First-principles data

When MnSO4 in Cmcm (-2.4% biaxial strain in the (001) plane) is calculated with r2SCAN meta-GGA, the longest O–X distance (X = first-shell neighbor) is 1.496 Å and the strain along the (001) plane normal is 2.558 %.
When TlCdCrBr$_{6}$ in P312 is calculated with sX-LDA, the net spin moment is 0.33 μ_B/atom.
We ran MS1 on NaLi$_{2}$MoF$_{6}$ in R$\bar{3}$ and found that its highest spin magnetic moment among all atomic sites is 2.592 Bohr magnetons.
When KTiTe$_{2}$ in R3m is calculated with r2SCAN meta-GGA, the atomic volume is 30.4 Å^3/atom.
When Ti$_{3}$NbCu$_{2}$ in P4/mmm is calculated with DFT (PBEsol), the density of states within about 0.2 eV of the Fermi energy is 1.473 states/eV per atom, the elastic constant C$_{11}$ is 147.8 GPa, the elastic constant C$_{12}$ is 152.2 GPa, the elastic constant C$_{13}$ is 129.4 GPa, the elastic constant C$_{33}$ is 134.1 GPa and the elastic constant C$_{44}$ is 61.26 GPa.
We ran SCAN+rVV10 on LaAlSe2 in Cm (at 3 GPa) (remark: doubtful) and found that its calculated band-gap energy is 0.51 eV.
When Fe2Si in P-62m is calculated with DFT-LDA, the net spin moment is 1.29 μ_B/atom.
We ran DFT (PBEsol) on La$_{2}$YAlO$_{6}$ in R$\bar{3}$ and found that its heat of formation is -3.45 eV/atom.
When Sr$_{2}$VO$_{3}$ in C2/m is calculated with HSE06 hybrid DFT, the highest spin magnetic moment among all atomic sites is 2.540 Bohr magnetons.
When iron trigallide in P4$_{2}$/mnm (strained +6.75% in shear between [100] and [001]) is calculated with DFT (PBEsol), the electron effective mass m* is 0.92 m0.
When Rh$_{3}$Pt$_{4}$ in Immm (+2.4% [001] uniaxial strain) is calculated with r2SCAN meta-GGA, the density of states within about 0.2 eV of the Fermi energy is 1.730 states/eV per atom, the energy relative to the unstrained structure is 5.917 meV per atom and the uniaxial stress σ (positive in tension) is 4.811 GPa.
We ran DFT (PBEsol) on La$_{4}$GeSi$_{3}$ in Pmm2 (ε$_{biax}$ = -1.5% in the (001) plane) and found that its density of states within about 0.2 eV of the Fermi energy is 0.865 states/eV per atom, its energy relative to the unstrained structure is 5.082 meV per atom and its mean in-plane stress (negative in compression) is -2.232 GPa.
We ran DFT (PBEsol) on TaRu$_{4}$Au in F$\bar{4}$3m and found that its calculated band-gap energy is 0.00 eV.
When NiIn$_{2}$SnO$_{6}$ in R3 is calculated with PBEsol+DMFT, the largest persistent d-electron local moment in the paramagnet is 1.886 Bohr magnetons and the largest instantaneous d-electron local moment is 1.917 Bohr magnetons.
Experiment gives unstrained SnO2 (rutile, P42/mnm) a band gap of 3.5 eV. We ran HSE06 hybrid DFT on rutile tin(IV) oxide (strained +2.25% in shear between [110] and [001]) (remark: doubtful: two programs disagree under PBEsol) and found that its calculated band-gap energy is 2.90 eV.
Measurements on C12H12Cl4N2Pd (P-1) find a volume of 11.74 Å³/atom (193 K, diffraction). When C12H12Cl4N2Pd in P-1 is calculated with r2SCAN+D3(BJ), the atomic volume is 11.4 Å^3/atom.
When MnZn$_{4}$Cd$_{2}$ in I4/mmm is calculated with DFT (PBEsol) (remark: not the ground state), the net spin moment is 0.03 μ_B/atom.
We ran PET-MAD-S 1.6 (machine-learned potential) on Sr$_{4}$RhAg$_{3}$ in R$\bar{3}$m and found that its elastic constant C$_{44}$ is 17.26 GPa, its Poisson's ratio (Voigt–Reuss–Hill average) is 0.319, its polycrystalline longitudinal sound velocity is 3.233 km/s, its polycrystalline transverse sound velocity is 1.667 km/s and its Debye temperature from elastic wave velocities is 184.0 K.
Experiment gives unstrained Au3Cu (Pm-3m) a volume of 15.76 Å³/atom (diffraction). When Au$_{3}$Cu in Pm$\bar{3}$m (ε$_{biax}$ = -1% in the (110) plane) is calculated with EAM (force field), the atomic volume is 15.2 Å^3/atom.
We ran r2SCAN meta-GGA on Cd$_{3}$Zn$_{2}$STe$_{4}$ in Cm and found that its heat of formation is -0.61 eV/atom.
When Y3FeGa5 in P-62m is calculated with HSE06 hybrid DFT, the net spin moment is 0.34 μ_B/atom.
We ran SG4 on perovskite magnesium metagermanate and found that its median photon energy of the optical transitions is 10.06 eV.
Measurements on Cd (P63/mmc) find a volume of 21.59 Å³/atom (diffraction). We ran WC on hcp elemental cadmium (remark: doubtful: the k-mesh, or the interpolation on it, may be too coarse) and found that its atomic volume is 21.0 Å^3/atom.
Experimentally, La2O3 (C-form, Ia-3) has an optical gap of 5.6 eV (film, onset of strong absorption, UV absorption edge). When lanthanum sesquioxide in Pnma ((100) in-plane biaxial strain of +1%, no out-of-plane cell relaxation) is calculated with PBE0, the calculated direct gap E$_{g}$,dir is 4.834 eV.
We ran SG4 on Sc$_{5}$PSe$_{4}$ in I4/m and found that its density of states within about 0.2 eV of the Fermi energy is 0.502 states/eV per atom.
We ran r2SCAN meta-GGA on Y3Al3Ta2O14 in C2 and found that its electron effective mass m* is 1.83 m0.
When Ba$_{4}$Zr$_{3}$O$_{10}$ in I4/mmm is calculated with rigid-ion Morse (force field) (remark: without LO-TO splitting), the maximum zone-center phonon frequency (no LO-TO splitting) is 827 cm⁻¹.
When MgSc2SiSe6 in R-3 is calculated with evGW0@r2SCAN, the calculated band-gap energy is 1.78 eV.
We ran DFT (PBEsol) on Sc$_{3}$Ga$_{2}$Al$_{3}$N$_{8}$ in Cmm2 (remark: doubtful) and found that its m$_{h}$* (harmonic average over directions) is 1.949 m0.
We ran DFT (PBEsol) on FeMnNi$_{3}$ in Cmcm (at 7.5 gigapascals) (remark: doubtful: it relaxed to a cell whose proportions differ from the given one's by over 8%) and found that its density of states within about 0.2 eV of the Fermi energy is 1.086 states/eV per atom, its spin polarization around the Fermi energy is -2.87 % and its highest spin magnetic moment among all atomic sites is 2.517 Bohr magnetons.
When Cd$_{2}$GaBiO$_{6}$ in R3 is calculated with vdW-DF2, the heat of formation is -1.33 eV/atom.
We ran HSE06@PBE on K$_{6}$ZnCdH$_{10}$ in I$\bar{4}$2m and found that its calculated direct gap E$_{g}$,dir is 4.716 eV.